Calculated properties

When SiO<sub>2</sub> in I4<sub>1</sub>/amd, tetragonal is calculated with PBE, the atomic volume is 8.9 Å3/atom. Experimentally, SiO2 (P3221) has a volume of 12.55 Å³/atom (diffraction).
When Co<sub>3</sub>RuSi<sub>8</sub> in Cmmm, orthorhombic is calculated with PET-OMat-S (machine-learned potential), the atomic volume is 13.6 Å3/atom.
When Ta<sub>2</sub>HfC<sub>3</sub> in I4/mmm, tetragonal is calculated with PBEsol, the atomic volume is 11.3 Å3/atom.
When Ni<sub>2</sub>Pt<sub>2</sub>Co<sub>2</sub>CuMn in P4/mmm, tetragonal is calculated with r2SCAN, the atomic volume is 12.5 Å3/atom.
We ran SevenNet-l3i5 (machine-learned potential) on Ge3SSeTe in P3m1, No. 156 (remark: doubtful: it relaxed to a cell whose proportions differ from the given one's by over 8%) and found that its atomic volume is 24.8 Å3/atom.
When mixed-valence perovskite AuCsCl<sub>3</sub> (under uniaxial strain of +2.4% in the [001] direction) is calculated with MACE-MPA-0+D3(BJ) (machine-learned potential), the atomic volume is 31.0 Å3/atom. Experiment gives unstrained AuCsCl3 (I4/mmm) a volume of 30.49 Å³/atom (diffraction).
When Nb<sub>2</sub>HfCN<sub>2</sub> in P3m1, trigonal (-1.5% (0001) biaxial strain) is calculated with BLYP, the atomic volume is 11.7 Å3/atom.
We ran PET-OMat-S (machine-learned potential) on MnTiO<sub>4</sub> in Cmmm, orthorhombic and found that its atomic volume is 10.2 Å3/atom.
We ran EAM (force field) on Al<sub>4</sub>CuAu in Cccm, orthorhombic (under uniaxial strain of -1.2% in the [100] direction) and found that its atomic volume is 17.2 Å3/atom.
We ran PBEsol on Ga<sub>2</sub>BiLaS<sub>6</sub> in P4/mmm, tetragonal and found that its atomic volume is 20.6 Å3/atom.
We ran PBE+D3(BJ) on Cu<sub>2</sub>SbBr in P3m1, trigonal (at 2 GPa) and found that its atomic volume is 22.2 Å3/atom.
When NbLuO<sub>4</sub> in P-4m2, tetragonal (at 12 GPa) is calculated with MACE-MPA-0 (machine-learned potential), the atomic volume is 10.7 Å3/atom.
When NbWCN in P3m1 is calculated with PBEsol, the atomic volume is 10.5 Å3/atom.
We ran PBEsol on TlAsSi<sub>2</sub>N<sub>4</sub> in I-4, tetragonal (at 4 GPa) and found that its atomic volume is 12.3 Å3/atom.
When Sn<sub>2</sub>CdO<sub>3</sub> in C2/m, monoclinic (under uniaxial strain of +1.2% in the [010] direction) is calculated with PBE, the atomic volume is 18.8 Å3/atom.
We ran PBEsol on MoHf<sub>2</sub>N<sub>3</sub> in I4/mmm, tetragonal and found that its atomic volume is 10.9 Å3/atom.
When CoIrRuW in Pmmm, orthorhombic is calculated with RPBE, the atomic volume is 13.9 Å3/atom.
When TaWCr2P4 in Amm2, orthorhombic (pressure: 3 GPa) is calculated with r2SCAN, the atomic volume is 13.5 Å3/atom.
We ran PBE on Sn<sub>3</sub>S<sub>2</sub>Se in P-3m1, trigonal and found that its atomic volume is 26.5 Å3/atom.
We ran PET-OMat-S (machine-learned potential) on ordered Hf<sub>0.75</sub>Ti<sub>0.25</sub>N in Pm-3m, cubic and found that its atomic volume is 11.2 Å3/atom.
When ordered WGe<sub>0.5</sub>Si<sub>1.5</sub> in Pm, monoclinic (under uniaxial strain of -1.5% in the [001] direction) is calculated with r2SCAN, the atomic volume is 13.7 Å3/atom.
When Al<sub>5</sub>AgS<sub>8</sub> in F-43m, cubic is calculated with PET-MAD-S 1.6 (machine-learned potential), the atomic volume is 18.5 Å3/atom.
When Mn<sub>4</sub>PdPt in R-3m, rhombohedral is calculated with PET-OMat-S (machine-learned potential) (remark: not the ground state), the atomic volume is 14.9 Å3/atom.
We ran rVV10 on ScGe2SbTe5 in P3m1 (-2.4% biaxial strain in the (0001) plane) and found that its atomic volume is 29.6 Å3/atom.
When ordered Ga<sub>0.75</sub>Al<sub>0.25</sub>As in Pm, monoclinic (+1% (001) biaxial strain) is calculated with PET-MAD-S 1.6 (machine-learned potential), the atomic volume is 23.2 Å3/atom.
We ran r2SCAN on RuLaBa<sub>2</sub>O<sub>6</sub> in R-3, rhombohedral and found that its atomic volume is 15.7 Å3/atom. As measured, RuLaBa2O6 (P-1) has a volume of 15.59 Å³/atom (diffraction).
When ordered GaAs<sub>0.8</sub>Sb<sub>0.2</sub> in R3m, rhombohedral (-3% (10-10) biaxial strain) is calculated with PBE, the atomic volume is 24.0 Å3/atom.
We ran PET-MAD-S 1.6 (machine-learned potential) on TaTi in R-3m, rhombohedral and found that its atomic volume is 18.1 Å3/atom.
When TaNbN2 in P-6m2 (+1.5% uniaxial strain along [11-20]) is calculated with LDA, the atomic volume is 10.6 Å3/atom.
We ran LDA on S in Pm-3m, cubic and found that its atomic volume is 16.2 Å3/atom. In experiments on S (Fddd), the volume is 25.76 Å³/atom (298 K, diffraction).
When Mn<sub>2</sub>AsCl in P4mm, tetragonal is calculated with rev-vdW-DF2 (remark: not the ground state), the atomic volume is 17.6 Å3/atom.
We ran PBEsol on Hf<sub>2</sub>SnBa<sub>3</sub>O<sub>9</sub> in P4/mmm, tetragonal and found that its atomic volume is 14.3 Å3/atom.